DFT results

compound	symmetry	system	method	calculated E<sub>g</sub> (direct) [eV]	experimental value
cubic AlSb (aluminum antimonide)	F-43m	(111)-plane biaxial strain: +1%	HSEsol	1.913	unstrained AlSb (F-43m): smallest direct gap 2.22 eV (300 K)
AlGa4PAs4	R3m	at 2 GPa	DD-RSH-CAM	1.899	-
sulvanite-type copper vanadium telluride	-	-	mBJ	0.937	-
rhombohedral BiO<sub>3</sub>Y	R-3	pressure: 2 GPa	r2SCAN	3.077	BiO3Y (defective fluorite-type cubic, Fm-3m): smallest direct gap 3.6 eV (film, spectroscopic ellipsometry and optical transmission)